compound & space group & experimental value & method & remark & calculated energy band gap [eV] \\
\hline
Pt1 S1 Si1 & Pca2_1 & - & HSE06 hybrid DFT & - & 1.8 \\
barium tantalum oxide (BaTa2O6) & Pmma & BaTa2O6 (orthorhombic): band gap = 4.1 eV & DD-r²SCANH with spin-orbit coupling & - & 4.8 \\
Sc2Hf3ZrC3N3 & Pmma & - & r2SCAN meta-GGA & - & 0.0 \\
ordered In0.0625Ga0.9375N & I-43m & - & r2SCAN meta-GGA & - & 1.9 \\
cadmium beryllium telluride (CdBe31Te32) & P-43m & - & HSE06 hybrid DFT & - & 2.7 \\
intermetallic TiCoGa5 & I4/mmm & - & r2SCAN meta-GGA & - & 0.0 \\
CsBa6Ru5O18 & P-3m1 & - & r²SCAN+rVV10 & - & 0.0 \\
Li2CdGeO4 & I-42m & - & DD-r²SCANH with spin-orbit coupling & - & 5.4 \\
Ca7 Ga16 Pt1 S16 Se16 & P2 & - & r²SCANh & - & 2.6 \\
yttrium indium oxide (Y7In3O2) & I4/mmm & - & r2SCAN meta-GGA & - & 0.0 \\
PrAg16Ga8Al7Se32 & P1 & - & HSEsol & 4f levels left out & 1.8 \\
Mg3 O6 Te1 & C2/c & - & HSE06 hybrid DFT & - & 4.6 \\
strontium magnesium ruthenium silicide (Sr2MgRuSi2) & P4/nmm & - & GGA-PBEsol & - & 0.0 \\
Li3AsO4 & Pmn21 & - & HSE06 hybrid DFT & - & 6.5 \\
strontium mercury indium iodide (Sr3HgIn8I32) & C2/m & - & HSE06 hybrid DFT & - & 2.4 \\
potassium strontium lead chloride (KSr3Pb3Cl13) & R3 & - & an optimally tuned hybrid with spin-orbit coupling & - & 5.8 \\
Bi12RhTa2ReO28 & P1 & - & HSE06 hybrid DFT & - & 2.0 \\
Sb2O3 & Pccn & optical gap = 3.32 eV (taking the transition as direct, at an unstated temperature, by diffuse reflectance, on a powder) & r²SCANh & - & 3.3 \\
O5 Si1 W1 & C2/c & - & HSE06 hybrid DFT & - & 3.9 \\
Sc2Hf3Ir3Cu2Sn2Sb3 & R3m & - & HSE06 hybrid DFT & - & 0.5 \\
GaAlN2 & P-4m2 & - & HSE06 hybrid DFT & - & 3.4 \\
LiC32O4N2H33 & P1 & - & r²SCAN+D4 & - & 2.7 \\
Ag1 Cu1 Ge1 Hg1 S4 & I-4 & - & HSE06 hybrid DFT & - & 1.1 \\
Ga2 Ge1 N4 Zn1 & P-42m & Ga2 Ge1 N4 Zn1 (alloy, P63mc): band gap = 3.02 eV & HSE06 hybrid DFT & - & 2.7 \\
CrVO4-type TiSiO4 & - & - & HSE06 hybrid DFT & - & 3.3 \\
zinc tantalum oxide (ZnTa2O6) & P321 & ZnTa2O6 (Pbcn): band gap = 4.36 eV & r²SCANh & - & 4.8 \\
Hg3As4O12I2 & P-1 & - & HSE06 hybrid DFT & - & 2.1 \\
Ge1 O6 Pd1 Te1 & P312 & - & r2SCAN meta-GGA & - & 1.9 \\
La1 Na1 O4 Si1 & Pnma & - & HSE06 hybrid DFT & - & 6.1 \\
Mg3PN & Pnma & - & HSE06 hybrid DFT & - & 2.4 \\
B1 Ca1 Cd15 Cu8 In7 S32 & P1 & - & r²SCANh & - & 1.4 \\
Ag14Hg7RuSi6O28 & C2 & - & r2SCAN meta-GGA & - & 0.0 \\